Simulation summary

Calculations on Cu2Au5 (space group C2/c) with r2SCAN meta-GGA yield a bulk modulus of 150 GPa. With r2SCAN meta-GGA, we obtain for LiWIn26P26 (space group No. 216) a volume of 25.9 Å³ per atom. Calculations on F_O in Lu2Si2O7 (lutetium disilicate) (space group No. 14) with the study of a defect (r2SCAN, against HSE06's band edges) yield a defect's formation energy in mid-gap, under the growth that favours it of 0.30 eV. With r2SCAN meta-GGA, we obtain for the (11-20) surface of La6PtGa2 (space group P-62m) a surface energy of 0.87 J/m². With r2SCANh, we obtain for MoSb2O8 (space group No. 4) a calculated band gap of 2.56 eV. Calculations on a Mg2VB5(131) slab (space group No. 63) with r2SCAN meta-GGA yield a work function of 4.19 eV. With r2SCAN+rVV10, we obtain for Al4AsP3 (space group P63mc) a bulk modulus of 88 GPa. Calculations on stannite Cu2ZnSiTe4 (space group No. 121) with r2SCAN meta-GGA yield a formation energy of -0.23 eV per atom. With r2SCAN+rVV10, we obtain for a PtTlPb(112) slab (space group No. 129) a work function of 4.19 eV. Calculations on Ni5SiBi (space group I4/mmm) with r2SCAN meta-GGA (remark: the magnetic order is undecided) yield a net magnetic moment of 0.09 μB per atom. Calculations on LiAl7Ta16O48 (space group No. 69) with r2SCAN meta-GGA yield a volume of 10.8 Å³ per atom. Calculations on CuV2O6 (copper(II) metavanadate) (space group No. 55) with HSE06 hybrid DFT (remark: the magnetic order is undecided) yield a largest atomic moment of 0.76 μB and a magnetisation of 0.09 T. Experimentally, CuV2O6 (triclinic, P-1) has an ordered moment of 0.7 μB (for Cu, 0 K, powder neutron diffraction with NMR extrapolation).